Computed values

At the PBE level, Ta₂Co (space group I4/mcm) shows a mean density of states in a window of roughly ±0.2 eV centred on EF of 0.867 states/eV per atom.

According to r2SCAN, HfZrW₂P₄ (space group Pmm2) (ε_biax = -1.5% in the (010) plane) (remark: doubtful) has a mean density of states in a window of roughly ±0.2 eV centred on EF of 0.116 states/eV per atom.

According to SCAN, IrSn₂ (space group Fm-3m) (pressure: 1 GPa) has a mean density of states in a window of roughly ±0.2 eV centred on EF of 0.374 states/eV per atom and a mean Fermi velocity ⟨vF⟩ of 8.428 10⁵ m/s.

At the revPBE level, HfZr2CN2 (space group Imm2) (+5.4% shear strain between [010] and [100]) shows a mean density of states in a window of roughly ±0.2 eV centred on EF of 0.278 states/eV per atom.

According to rev-vdW-DF2, Mo₂TiNbN₄ (space group Pmmm) has a mean density of states in a window of roughly ±0.2 eV centred on EF of 0.592 states/eV per atom.

At the BLYP level, CoPt2NiAl4 (space group Amm2) (+3% biaxial strain in the (001) plane) shows a mean density of states in a window of roughly ±0.2 eV centred on EF of 0.529 states/eV per atom.

According to RPBE, TaNbP₂ (space group P-6m2) has a mean density of states in a window of roughly ±0.2 eV centred on EF of 0.606 states/eV per atom and a mean Fermi velocity ⟨vF⟩ of 3.469 10⁵ m/s.

According to vdW-DF-C09, PtNiGeSi (space group Pmc2₁) has a mean density of states in a window of roughly ±0.2 eV centred on EF of 0.254 states/eV per atom.

According to r2SCAN, Bi₇As₃ (space group Cm) (ε_biax = -3% in the (010) plane) (remark: doubtful) has a mean density of states in a window of roughly ±0.2 eV centred on EF of 0.140 states/eV per atom.

According to r2SCAN, L12 Pt₃Sn has a mean density of states in a window of roughly ±0.2 eV centred on EF of 0.281 states/eV per atom, a mean Fermi velocity ⟨vF⟩ of 3.243 10⁵ m/s and a melting temperature Tm of 1294 K. Experimentally, Pt3Sn (Pm-3m) has a melting point of 1675 K (polycrystal, differential thermal analysis).

According to WC, HfTaGe2 (space group P4/mmm) has a mean density of states in a window of roughly ±0.2 eV centred on EF of 0.501 states/eV per atom and a mean Fermi velocity ⟨vF⟩ of 5.028 10⁵ m/s.

At the AM05 level, L10 FePd (space group P4/mmm) (pressure: 10 GPa) shows a mean density of states in a window of roughly ±0.2 eV centred on EF of 0.589 states/eV per atom, a mean Fermi velocity ⟨vF⟩ of 4.813 10⁵ m/s, a spin polarisation of the electronic states near the Fermi level of -56.51 % and a largest local spin magnetic moment μ_spin of 2.797 μB. In experiments on FePd (P4/mmm) at ambient pressure, the ordered moment is 3.01 μB (for Fe, extrapolated from room temperature to 0 K, by neutron diffraction).

At the r2SCAN level, B2 TaRu (space group Pm-3m) shows a mean density of states in a window of roughly ±0.2 eV centred on EF of 1.469 states/eV per atom.

According to r²SCAN+D3(BJ), TiMoSe₂Te₂ (space group P3m1) (constrained to the WMoSe₂Te₂ lattice) has a mean density of states in a window of roughly ±0.2 eV centred on EF of 0.280 states/eV per atom.

At the AM05 level, PrO₂ (space group Fm-3m) shows a mean density of states in a window of roughly ±0.2 eV centred on EF of 1.752 states/eV per atom and a mean Fermi velocity ⟨vF⟩ of 1.872 10⁵ m/s.

At the r2SCAN level, CaCuO2 (space group P4/mmm) (+2.4% biaxial strain in the (001) plane) shows a mean density of states in a window of roughly ±0.2 eV centred on EF of 0.180 states/eV per atom and a mean Fermi velocity ⟨vF⟩ of 6.564 10⁵ m/s.

At the PBE level, Mn3Fe3GaBi (space group P-6m2) (-3% uniaxial strain along [0001], other dimensions held) shows a mean density of states in a window of roughly ±0.2 eV centred on EF of 0.761 states/eV per atom, a spin polarisation of the electronic states near the Fermi level of 24.37 %, a largest local spin magnetic moment μ_spin of 1.945 μB, an energy relative to the unstrained structure of 10.22 meV atom⁻¹ and a uniaxial stress (tension positive) of -8.960 GPa.

At the r2SCAN level, cubic LaTiO₃ (space group Pm-3m) shows a mean density of states in a window of roughly ±0.2 eV centred on EF of 0.408 states/eV per atom.

At the r2SCAN level, Ti3WIrCu5 (space group Amm2) (at 2 GPa) shows a mean density of states in a window of roughly ±0.2 eV centred on EF of 0.633 states/eV per atom.

According to PBE+D3(BJ), Ag₂H₂PCl (space group Amm2) has a mean density of states in a window of roughly ±0.2 eV centred on EF of 0.070 states/eV per atom.

According to r2SCAN, In₃Sn (space group Cmmm) has a mean density of states in a window of roughly ±0.2 eV centred on EF of 0.421 states/eV per atom and a mean Fermi velocity ⟨vF⟩ of 10.69 10⁵ m/s.

According to r2SCAN, ZrCr₃N₄ (space group Cmmm) (pressure: 9 GPa) has a mean density of states in a window of roughly ±0.2 eV centred on EF of 0.177 states/eV per atom, a spin polarisation of the electronic states near the Fermi level of -17.93 % and a largest local spin magnetic moment μ_spin of 2.791 μB.

At the LDA level, NiSiAs (space group F-43m) shows a mean density of states in a window of roughly ±0.2 eV centred on EF of 0.574 states/eV per atom and a mean Fermi velocity ⟨vF⟩ of 5.894 10⁵ m/s.

At the PBEsol level, RhAg₂Cu₂Al₅ (space group Cm) (+1.5% shear, axes [001] and [010]) shows a mean density of states in a window of roughly ±0.2 eV centred on EF of 0.257 states/eV per atom.